Computed values

In the lab, Ni0.5Pt0.5 (alloy, Fm-3m) shows an ordered moment of 0.28 μB (for Ni, magnetic diffuse neutron scattering). According to DFT (LDA), CuAu-type NiPt (spins antiparallel between neighbouring (110) planes) has a near-Fermi-level density of states (DOS, window half-width ≈ 0.4 eV) of 1.714 states/eV per atom and a maximum local spin moment of 0.000 Bohr magnetons.

According to DFT-PBE, orthorhombic lanthanum tantalate (applied [100]–[010] shear of +3.6%) has a calculated Eg (direct) of 3.574 eV.